With revPBE+D3, we obtain for perovskite DyFeO<sub>3</sub> a cell volume per atom of 11.2 Å^3/atom. Experiment gives it a volume of 11.31 Å³/atom (293 K, diffraction).
Calculations on GdFe3(BO3)4 (R32) with r²SCAN+D3 yield a cell volume per atom of 10.0 Å^3/atom. As measured, it has a volume of 9.87 Å³/atom (297 K, diffraction).
With rVV10, we obtain for KZn4(BO3)3 (P2/c) a cell volume per atom of 12.9 Å^3/atom. In experiments on it, the volume is 12.70 Å³/atom (diffraction).
With vdW-DF-cx, we obtain for AlB2-type LuB<sub>2</sub> a cell volume per atom of 11.0 Å^3/atom. In the lab, LuB2 (P6/mmm) shows a volume of 11.26 Å³/atom (diffraction).
With BLYP, we obtain for Ir<sub>2</sub>S<sub>3</sub> (Pbcn, orthorhombic) a cell volume per atom of 17.0 Å^3/atom.
With BLYP, we obtain for defect chalcopyrite HgGa2Se4 (I-4) a cell volume per atom of 29.4 Å^3/atom.
With PBEsol, we obtain for Sr<sub>2</sub>Si<sub>5</sub>N<sub>8</sub> (Pmn2<sub>1</sub>, orthorhombic) a cell volume per atom of 12.1 Å^3/atom.
With BLYP, we obtain for Na (Im-3m) a cell volume per atom of 37.2 Å^3/atom. Experiment gives it a volume of 37.71 Å³/atom (5 K, diffraction).